Calculated properties

formula; space group; case; theory; remark; result; expt.
SnFCl; #129; -; HSE06@PBE; -; calculated smallest direct gap 3.936 eV; -
B2PAs; P-4m2; -; GGA-PBEsol; -; calculated smallest direct gap 1.225 eV; -
K2Cr6O13; C2/m; -; PBE+U; -; formation energy -2.00 eV/atom; -
osmium monosilicide; #221; +1.5% [110]/[001] shear strain; optB88-vdW; -; lowest optical phonon at the zone centre (negative if imaginary) 200.4 cm⁻¹; -
In2GaAl3N6 (indium gallium aluminum nitride); #156; -; GGA-PBE; -; "transverse speed of sound in a polycrystal 4.042 km/s; elastic Debye temperature 576.7 K"; -
rock-salt KBr; Fm-3m; -; GLLB-SC; -; calculated band gap 8.48 eV; band gap 7.4 eV
CsPtCoF6 (cesium platinum cobalt fluoride); #74; -; r²SCAN; -; largest spin moment on one atom 2.770 μB; -
Au2CuSn; P3m1; at 8 GPa; r²SCAN; -; density of states within about 0.4 eV of the Fermi level 0.341 states/eV per atom; -
MgSnAs2 (magnesium tin arsenide); #160; [11-20] axis strained by +1.5%, remaining dimensions unchanged; PET-MAD-S 1.6 (machine-learned potential); -; "energy relative to the unstrained cell 1.644 meV/atom; uniaxial stress, positive in tension 1.240 GPa"; -
In4PAs3; #121; -; GFN1-xTB (tight binding); without LO-TO splitting; highest zone-center phonon frequency 324 cm-1; -
manganese monosulfide; #166; biaxial ε∥ = +1.2%, (0001) plane; DFT-LDA; -; net magnetic moment 0.00 μB/atom; -
Pb4SSe2Te; #25; under 4.5 GPa; GGA-PBEsol; -; "lattice constant a 4.240 Å; lattice constant b 11.98 Å; lattice constant c 4.240 Å; density 8.842 g/cm³; mean distance to the nearest neighbour 2.932 Å; shortest distance from Pb to its first shell of neighbours 2.847 Å"; -